First-principles data

| Crystal | Space group | System | experiment | Method | Average volume per atom [A^3/atom] |
|---|---|---|---|---|---|
| SiC | P3m1 | - | SiC (R3m): volume 10.36 Å³/atom (diffraction) | PET-OMAD-S (machine-learned potential) | 10 |
| PbSn4Se5 | I4/mmm | biaxially strained by -0.8% in the (001) plane | - | PBEsol | 26 |
| InGaAl2O6 | R3 | biaxially strained by +2.4% in the (0001) plane | - | MACE-MPA-0 (machine-learned potential) | 10 |
| Rb3Mn2VO6 | P-1 | - | - | PBE+U | 18 |